{"formula": "ErPt3Ga2", "sg": "P63/mmc", "xc": "r2SCAN", "V/N [Å^3/atom]": 16.9}
{"formula": "Fe9O10", "sg": "P-1", "xc": "r²SCAN+U+rVV10", "V/N [Å^3/atom]": 10.3}
{"formula": "DyFeC2", "sg": "Amm2", "xc": "r2SCAN", "V/N [Å^3/atom]": 12.3}
{"formula": "InGeTe3", "sg": "P-31m", "xc": "r²SCAN+rVV10", "V/N [Å^3/atom]": 31.9}
{"formula": "GaAsSe3", "sg": "Cmc21", "xc": "rev-vdW-DF2", "V/N [Å^3/atom]": 23.0}
{"formula": "Ti5In2Sb", "sg": "I4/mmm", "xc": "r²SCAN+rVV10", "V/N [Å^3/atom]": 18.1}
{"formula": "melilite-type Sr2MnSi2O7", "xc": "r2SCAN", "V/N [Å^3/atom]": 14.2, "lab value": "volume = 14.21 Å³/atom (293 K, diffraction)"}
{"formula": "Rb2HgSnS4", "sg": "C2", "xc": "r²SCAN+rVV10", "V/N [Å^3/atom]": 29.0}
{"formula": "La2Al17", "sg": "R-3m", "xc": "r2SCAN", "V/N [Å^3/atom]": 18.4}
{"formula": "Mn2SiO3(OH)2·H2O", "sg": "Pca21", "xc": "r²SCAN+U+rVV10", "V/N [Å^3/atom]": 9.3, "lab value": "volume = 9.39 Å³/atom (diffraction)"}
{"formula": "Na2CoSe2", "sg": "Ibam", "xc": "r2SCAN", "V/N [Å^3/atom]": 22.8}
{"formula": "Ga2VO4", "sg": "Imma", "xc": "r²SCAN+U", "V/N [Å^3/atom]": 10.4}
{"formula": "BiZnO2Cl", "sg": "P21/m", "xc": "r2SCAN", "V/N [Å^3/atom]": 18.6}
{"formula": "K3AuSn4", "sg": "Pmmn", "xc": "r2SCAN", "V/N [Å^3/atom]": 37.1}
{"formula": "alpha-Ta3Ge", "xc": "r2SCAN", "V/N [Å^3/atom]": 17.3}
{"formula": "TiMn", "sg": "Pm-3m", "xc": "r2SCAN", "V/N [Å^3/atom]": 13.9}